CsSmMnSe3 (Cmcm): theory against experiment

### Volume
| source | value | notes |
|---|---|---|
| experiment | 31.32 Å³/atom | 153 K, diffraction |
| PBE | 32.43 Å³/atom | calculated |
| r2SCAN | 32.09 Å³/atom | calculated |
| r2SCAN+rVV10 | 31.03 Å³/atom | calculated |